First-principles data

1. TiSi2O6 (C222), +1% uniaxial strain along [100]: GGA-PBEsol calculated direct band gap 4.318 eV
2. MgO (Fm-3m): HSE calculated direct band gap 6.155 eV [expt.: band gap 7.8 eV]
3. trigonal Zn2SSe (P3m1): HSE06@PBE calculated direct band gap 2.402 eV
4. SnSb2Te4, sheet, +3% biaxial strain in its plane: HSE06@PBE calculated direct band gap 0.939 eV
5. tetragonal BaTiO3 (P4mm), +3% equibiaxial strain in (100), other strain components zero: B3LYP calculated direct band gap 3.965 eV [expt.: unstrained BaTiO3 (tetragonal, P4mm): smallest direct gap 3.05 eV (single crystal, 298 K, from k^2 extrapolation, optical absorption edge)]
6. AgGaSeS (I212121), -1% biaxial strain in the (001) plane: GLLB-SC calculated direct band gap 1.773 eV [expt.: AgGaSeS (alloy, I-42d): band gap 2.33 eV (nanostructure, UV-vis absorption edge extrapolation)]
7. Li2PdH4 (I4/mmm): HSE06@PBE calculated direct band gap 3.227 eV
8. tetragonal Y2Sc2InN5 (I4/mmm): GGA-PBE calculated direct band gap 0.340 eV
9. monoclinic Ti3N2O3 (Cm): GGA-PBEsol calculated direct band gap 1.696 eV
10. rutile HfO2, +3.6% equibiaxial strain in (001), other strain components zero: HSE06@PBE calculated direct band gap 5.554 eV [expt.: unstrained HfO2 (phase not stated): smallest direct gap 5.9 eV]
11. tetragonal GaAl2PAs2 (I-4m2): PBE0@PBE calculated direct band gap 2.679 eV
12. Mo2SeS3, 2D form, uniaxial Δa/a_0 = +1.6% at fixed transverse dimensions, with a the shortest lattice vector: HSE06@PBE calculated direct band gap 2.144 eV
13. In2GaAl2Sb5 (Cm), -3% biaxial strain in the (001) plane: GGA-PBEsol calculated direct band gap 0.480 eV
14. rhombohedral Zn5S4Se (R3m), at a pressure of 3 GPa: PBE+D4 calculated direct band gap 1.773 eV
15. monoclinic La2YCu3O6 (C2/m), same cell size and shape as YIn2Cu3O6: PBE+U calculated direct band gap 2.933 eV
16. Cs6O2BrI (P4/mmm): HSE06@PBE calculated direct band gap 1.639 eV
17. Ba3Zr2SnO9 (P4/mmm): vdW-DF2 calculated direct band gap 1.828 eV
18. tetragonal BaCa2Sn3O9 (P4/mmm), same cell size and shape as BaSr2Sn3O9: PBE0@PBE calculated direct band gap 4.404 eV
19. lithium niobite (LiNbO2), (0001) plane strained biaxially by +0.5%: HSE06@PBE calculated direct band gap 2.335 eV
20. spinel CdIn2O4, (110) plane strained biaxially by -2%: HSE06@PBE calculated direct band gap 2.422 eV
21. tetragonal Cd2HgTe3 (I-4m2): HSE06@PBE calculated direct band gap 0.884 eV
22. cubic RbAu (Pm-3m), (001) plane strained biaxially by +2.25%: HSE06@PBE calculated direct band gap 2.089 eV
23. cubic Mg3ZnO4 (Pm-3m), (001) plane strained biaxially by -1.6%: SCAN calculated direct band gap 4.434 eV
24. NaMgAs (P4/nmm), -2.25% biaxial strain in the (001) plane: GGA-PBEsol calculated direct band gap 1.042 eV
25. cubic double perovskite Sr2ZnMoO6, at a pressure of 2 GPa: GGA-PBEsol calculated direct band gap 2.309 eV
26. Sr2HfSi2O8 (P4bm): HSEsol calculated direct band gap 5.196 eV
27. natrite (Na2CO3), (100) plane strained biaxially by +1.2%: revPBE+D3(BJ) calculated direct band gap 4.392 eV
28. orthorhombic NaZnHBr2 (Pmmm), at a pressure of 5 GPa: GGA-PBE calculated direct band gap 2.373 eV
29. monoclinic ZrSi5N8 (Pm), same cell size and shape as GeSi5N8: HSE06@PBE calculated direct band gap 4.443 eV
30. pyrochlore Y2Ge2O7: GGA-PBE calculated direct band gap 3.190 eV
31. rhombohedral Ag3AsSe3 (R3c): GGA-PBEsol calculated direct band gap 0.892 eV
32. orthorhombic HfSnO4 (Cmmm): PBE+SOC calculated direct band gap 2.361 eV